First-principles data

Bi2 I1 Nd1 O4 (P4/mmm, No. 123)
functional: DFT (PBE)
remark: 4f moments left out
magnetic moment per atom: 0.0 μB per atom

Sc2NiAs2 (P63mc)
functional: r2SCAN meta-GGA
calculated band-gap energy: 0.0 eV

silver zinc indium telluride AgZn$_2$InTe$_4$ (I$\bar{4}$, No. 82)
functional: r2SCAN+rVV10
magnetic moment per atom: 0.0 μB per atom

C3 Cl4 Sn2 (P$\bar{3}$m1, No. 164)
functional: r2SCAN+rVV10
atomic volume: 23 Å^3/atom

H6 Mg1 Ni1 O6 (P1, No. 1)
functional: r2SCAN+U+rVV10
atomic volume: 7 Å^3/atom

zirconium tantalum boride Zr$_3$TaB$_6$ (Amm2, No. 38)
functional: DFT (PBE)
density: 7.76 g/cc
signed distance to the hull of all other phases (positive above): 26 meV/atom
cohesive energy E$_c$: 7.32 eV/atom
D(E$_F$): 0.16 per eV per atom

GeSbI2 (P-3m1)
functional: HSE06 hybrid DFT
calculated band-gap energy: 0.3 eV

H1 S1 Sc1 (P6$_3$/mmc, No. 194)
functional: HSEsol
atomic volume: 12 Å^3/atom

Bi2 Cl1 Eu1 O4 (P4/mmm, No. 123)
functional: DFT (PBE)
atomic volume: 18 Å^3/atom
lab value: volume 16.82 Å³/atom (diffraction)

lutetium actinium sulfide LuAcS$_3$ (Pnma, No. 62)
functional: HSE06 hybrid DFT
calculated band-gap energy: 1.5 eV

CsGeBr2Cl (Cm), gap: HSE06, wavelength: 589, thickness: 500
functional: r2SCAN meta-GGA
calculated Kane energy at the minimum direct band gap: 3.65 eV

tetragonal BiOI (P4/nmm, No. 129)
functional: DD-r2SCANH with spin-orbit coupling
difference between the lowest direct and fundamental band gaps (E$_{dir}$ − E$_g$) in DD-r2SCANH: 0.08 eV